First-principles data

When NiCoSi2 (P21/m) is calculated with DFT (PBEsol), the net spin moment is 0.08 μB per atom.
When Al6Si5 (R-3c) (20 GPa) is calculated with PBEsol+D3, the calculated direct band gap is 0.890 eV.
We ran HSE06 hybrid DFT on Al5N3PAs (Imm2) and found that its calculated direct band gap is 0.998 eV.
When Mg2EuGe2 (I4/mmm) is calculated with HSEsol, the electronic density of states near the Fermi level (within about 0.2 eV) is 0.285 states/eV per atom, the degree of spin polarisation around EF is 30.38 % and the highest spin magnetic moment among all atomic sites is 6.727 Bohr magnetons.
We ran DFT (PBEsol) on CdCu2GeS4 (Pmn21) (12 GPa) and found that its strong-absorption onset (α = 10 μm⁻¹) is 2.322 eV, its optical reflectivity at a wavelength of 589 nm is 30.14 %, its real refractive index (589 nm) is 3.398, its absorption index k at 589 nm is 0.337, its real refractive index (193 nm) is 2.325 and its absorption index k at 193 nm is 2.006.
In the lab, Si0.5Ge0.5 (diamond-type random alloy, Fd-3m) shows a highest zone-centre phonon of 490 cm⁻¹ (film, 300 K, Raman scattering). When SiGe (P-6m2) is calculated with GFN1-xTB (tight binding) (remark: without LO-TO splitting), the highest phonon wavenumber at q = 0 (without LO–TO splitting) is 371 cm⁻¹.
We ran r2SCAN+D3(BJ) on C4Cl3CoO4Si (R3) and found that its calculated direct band gap is 4.172 eV.
When TiHgCu2S4 (I-42m) (uniaxial ε_[100] = +2.25%, ε⊥ = 0) is calculated with HSE06 hybrid DFT, the conduction-band effective mass is 0.65 mₑ.
When Ag2MgSnSTe3 (Cc) is calculated with DFT (PBEsol), the minimum optical phonon frequency ω_min at the Γ point (imaginary modes negative) is 22.16 cm⁻¹.
When NbSi (P63/mmc) is calculated with DFT-LDA, the electronic density of states near the Fermi level (within about 0.4 eV) is 0.611 states/eV per atom.
When Al5Ni4Co (P3m1) ((0001)-plane biaxial strain: -3.6%, cell clamped out of plane) is calculated with DFT-LDA, the calculated bandgap is 0.00 eV.
We ran r2SCAN meta-GGA on Nb3Co8Pt (P3m1) (at 9 GPa) and found that its net spin moment is 1.05 μB per atom.